Simulation summary

MACE-MPA-0 (machine-learned potential) run on LiZn2O3 [C2/c, #15] finished: lowest zone-center optical phonon frequency (negative if imaginary) = 78.66 cm^-1
DFT (PBEsol) run on Ca2TiVO6 [P4/mmm], at 6 GPa finished: spin polarisation near the Fermi level = 30.40 %
DFT (PBE) run on CsLuC2O6 [C2/c, #15], uniaxially strained by -2% along [100] finished: electron effective mass = 1.01 m0
r2SCAN0 run on MnPTe3 [C2] finished: magnetic moment per atom = 0.01 μB/atom
r2SCAN meta-GGA run on AgCu3O2 [Cmce, #64], (001)-plane biaxial strain: -1% finished: longest O–X distance (X = first-shell neighbor) = 1.825 Å, out-of-plane strain normal to (001) = 1.722 %
DFT (PBEsol) run on Ce3In [Pm-3m, #221], (110)-plane biaxial strain: -0.75% finished: volumetric mass density = 8.681 g cm⁻³, ⟨d_NN⟩ = 3.295 Å, shortest bond length from In to its first coordination sphere = 3.295 Å, longest In–X distance (X = first-shell neighbor) = 3.333 Å, out-of-plane strain normal to (110) = 0.397 %
vdW-DF-cx run on LaIr3 [R-3m], at 8 GPa finished: density of states N(E) averaged over approximately E_F ± 0.4 eV = 0.887 states/eV per atom
rSCAN run on La2Zn3Sb4 [P-43m, #215], 1 GPa finished: theoretical VBM–CBM gap = 1.00 eV
RPBE run on WMo [Cmmm, #65], (001)-plane biaxial strain: -2.4% finished: volume = 15.7 A^3/atom
CHGNet 0.3.0 (machine-learned potential) run on TiSSe, 2D slab, in-plane uniaxial ε = +3%, ⊥ shortest lattice translation finished: total energy per atom referenced to zero strain = 2.837 meV atom⁻¹, σ_2D (uniaxial, tensile positive) = 0.835 N/m
MACE-MPA-0 (machine-learned potential) run on CsRb3Se6 [Cm, #8] (remark: doubtful: it relaxed to a cell whose proportions differ from the given one's by over 8%) finished: volume = 37.4 A^3/atom
DFT-LDA run on tetragonal spinel ZnV2O4, uniaxially strained by -1.2% along [110] finished: density of states N(E) averaged over approximately E_F ± 0.4 eV = 0.672 states/eV per atom, largest single-site spin moment (m_max) = 1.462 μ_B; vs observed: unstrained ZnV2O4 (I41/amd): ordered moment = 0.65 μB (for V, 1.8 K, neutron powder diffraction)
PBE+D3(BJ) run on W3MoS8 [Imm2], +2% uniaxial strain along [100] (remark: doubtful) finished: electron effective mass = 0.60 m0
DFT (PBE) run on In4Te2SeS, 2D slab, uniaxial Δa/a_0 = -1.5%, with a the shortest lattice vector finished: resulting in-plane strain in the transverse direction = 0.373 %
DFT (PBEsol) run on Fe3GaO6 [R3, #146], (0001)-plane biaxial strain: +0.5% finished: largest single-site spin moment (m_max) = 3.992 μ_B
DFT (PBE) run on Sc2Cd3Sb4 [P-43m, #215], 1 GPa finished: theoretical VBM–CBM gap = 0.62 eV